{"formula": "B4Ni9Zn7", "sg": "Pm", "case": "pH: 7", "xc": "a Pourbaix diagram (r²SCAN, with tabulated energies of ions and oxides)", "aqueous decomposition free energy ΔG_pbx at 0.7 V and pH 7 [eV atom⁻¹]": 2.28, "mole fraction of constituent elements other than O and H leached or evolved as gas at 0.7 V, pH 7 [%]": 100, "volume ratio of oxygen-containing solid products to the parent phase at pH 7 and 0.7 V": 0.0}